Calculated properties

KRbInAgCl6 (F-43m) by PET-OMat-S (machine-learned potential) → formation energy -1.51 eV atom⁻¹
rhombohedral ordered In0.5Ga0.5As (R-3m) by GGA-PBE (remark: doubtful) → ⟨vF⟩ 7.809 10⁵ m/s
orthorhombic beryllium zinc oxide (Be3ZnO4) (Amm2), uniaxially strained by +2.25% along [010], zero transverse strain by MACE-MPA-0 (machine-learned potential) (remark: without LO-TO splitting) → highest Γ-point phonon frequency 859 cm-1
wurtzite zinc sulfide (P6_3mc) by Stillinger-Weber (force field) (remark: without LO-TO splitting) → highest Γ-point phonon frequency 474 cm-1 [observed: ZnS (F-43m): highest zone-centre phonon = 278 cm⁻¹ (at 16 K, by Raman scattering)]
trigonal HfSiC2 (P3m1) by GLLB-SC (remark: doubtful) → harmonic mean of the directional hole effective masses 4.073 m0
trigonal AuCuCoSn intermetallic (P3m1) by GGA-PBEsol → mean density of states in a window of roughly ±0.2 eV centred on EF 0.636 states/eV per atom, ⟨vF⟩ 3.448 10⁵ m/s, polarization-averaged intraband plasma energy 3.943 eV, ab-plane unscreened plasma frequency 4.147 eV, unscreened plasma frequency along c 3.498 eV, bulk resistivity × MFP, directional mean 12.97 10⁻¹⁶ Ω m²
monoclinic ordered PtS0.75Se0.75Te0.5 (Pm), ε_[010] = -1.6%, uniaxial by PET-OMat-S (machine-learned potential) (remark: doubtful: it relaxed to a cell whose proportions differ from the given one's by over 8%) → volume 23.8 Å³ per atom
PbBi5 (P-62m), at 6 GPa by PBE+D3 → volume 28.6 Å³ per atom
orthorhombic Ga2BAsSb2 (Imm2) by PET-OMat-S (machine-learned potential) → lowest optical phonon frequency at Γ (imaginary shown as negative) 52.38 cm-1
AsScSe2Te (R3m) by PBE+D3(BJ) → formation energy -0.74 eV atom⁻¹
monoclinic lanthanum aluminum tantalum oxide (LaAlTa2O8) (C2) by GGA-PBE → minimum distance from Ta to its nearest neighbors 1.925 Å, first-shell Ta bond distance (max.) 2.070 Å
tetragonal ordered Mg0.5Zn0.5O (P4/mmm), +3% biaxial strain parallel to (001) by PBE0@PBE → calculated smallest valence-to-conduction band gap at the same k-point 4.897 eV [observed: Mg0.5Zn0.5O (alloy, P63mc): band gap = 4.5 eV (film)]